DFT results

TASK run on ordered Cd₀.₂Zn₀.₈S [P3m1] finished: computed band-gap energy = 3.0 eV; vs experiment: Cd0.2Zn0.8S (alloy, F-43m): band gap 3.25 eV (film, 190 nm, optical absorption)
r2SCAN meta-GGA run on Ta2CoAl3 [R-3m] finished: shear modulus = 131 GPa, modulus of elasticity in tension = 317 GPa
r2SCAN meta-GGA run on AlLa₃MgO₈Sr [Amm2], (001) facet finished: specific surface energy = 1.1 J/m²
HSE06 hybrid DFT run on Li₂NaSb [Fm3̄m] finished: computed E_g (direct) = 2.47 eV, computed energy gap including spin-orbit interaction = 1.02 eV
RPBE run on ZrPt2Cu [Pmmn], (001) surface (remark: on (001), O next to Zr, H to Pt and Zr) finished: E_a(H₂O(g) dissociative adsorption, RPBE) = 0.49 eV, activation barrier E_a for H₂O(ads) dissociation calculated with the RPBE functional = 0.72 eV, H₂O dissociation TS energy (RPBE) = 0.488 eV, E_ads(dissociated H₂O, adjacent fragments, RPBE) = -0.31 eV
the study of a defect (r2SCAN+rVV10, against HSE06's band edges) run on luzonite-type In₀.₇₅Ga₀.₂₅As [P4̄3m], point defect Sᵢ finished: defect formation energy (DFE) with E_F at the center of the band gap, under defect-favoring growth conditions = 1.83 eV
r2SCAN meta-GGA run on AgLa₃Sn₃ [Cmcm], (114) facet finished: specific surface energy = 0.7 J/m²
r2SCAN+rVV10 run on ordered LaSe₁.₇₅S₀.₂₅ [P1] finished: mass density = 6.17 g cm⁻³, energy above the convex hull of competing phases = 4 meV/atom, cohesive energy per atom = 5.29 eV/atom
r2SCAN meta-GGA run on MgO₈Pa₃ [Pm3̄m], (221) facet finished: specific surface energy = 1.1 J/m²
BEEF-vdW, on RPBE's structures run on AgMg₄Rh₃ [R3̄m], (0001) facet finished: O adsorption energy (BEEF-vdW) = -0.65 eV, E_ads of OOH (BEEF-vdW) = 2.70 eV, ΔE_O* − ΔE_OOH* (BEEF-vdW) = -3.35 eV
r2SCAN+U run on Mo₂O₁₁P₃ [C2], (100) facet finished: ionization energy = 6.1 eV
r2SCAN meta-GGA run on Ac₂Ga₅Ir₃ [Ibam] finished: computed band-gap energy = 0.0 eV
r2SCAN meta-GGA run on In₃Se₄ [C2/m] finished: enthalpy of formation = -0.6 eV/atom
r2SCAN+rVV10 run on MoS₅SeTa₂ [Cm] finished: maximum local magnetic moment = 0.37 μ_B, magnetization = 0.00 T, modulus of the electron spin polarization P(E_F) = 0.00 %, FM stabilisation energy against the most favourable competing order = -7 meV per magnetic atom
HSEsol run on LiLa2TaO6 [P21/c] finished: computed E_g (direct) = 5.61 eV, computed energy gap including spin-orbit interaction = 5.59 eV, mass density = 7.41 g cm⁻³, energy above the convex hull of competing phases = 2 meV/atom
r2SCAN meta-GGA run on Eu₂HgNi₂ [Cmmm] finished: enthalpy of formation = -0.3 eV/atom
HSE06 hybrid DFT run on O₉Pr₂W₂ [P2₁/c] (remark: 4f moments left out) finished: net spin moment = 0.0 μB per atom
a learned potential, on slabs that it relaxed and DFT didn't run on Cu(BF4)F [C2/c] finished: average surface energy of the equilibrium crystal shape from slabs relaxed with a machine-learned potential rather than DFT = 0.291 J/m², percentage area of the dominant form in the equilibrium habit, from slabs optimised with a machine-learned interatomic potential and not DFT = 64 %, flatness of the Wulff construction from slabs optimized with a machine-learned interatomic potential and not with DFT = 1.27, elongation of the Wulff construction from slabs optimized with a machine learning interatomic potential but not with DFT = 2.64, sphericity Ψ of the Wulff construction from slabs optimized with a machine-learned interatomic potential and not with DFT = 0.78
r2SCAN meta-GGA run on BLaO₆W [P2₁] finished: net spin moment = 0.0 μB per atom
r2SCAN+rVV10 run on AsPdSn [P2₁/c] finished: bulk modulus B_0 = 102 GPa
r2SCAN meta-GGA run on Zr2Zn2Al [Cmmm] finished: mass density = 6.34 g cm⁻³, energy above the convex hull of competing phases = 20 meV/atom, cohesive energy per atom = 4.01 eV/atom, density of states at the Fermi energy = 0.43 per eV per atom
RPBE run on Fe2P-type Pt2Ge [P-62m], compare: structure finished: volume calculated with the RPBE functional = 16.16 Å3/atom, ΔE_f (RPBE) = -0.339 eV/atom
r2SCAN meta-GGA run on Hf₈N₇ [Fm3̄m] finished: enthalpy of formation = -1.8 eV/atom
r2SCAN meta-GGA run on CeIrSi3 [I4mm], (112) surface finished: specific surface energy = 1.5 J/m²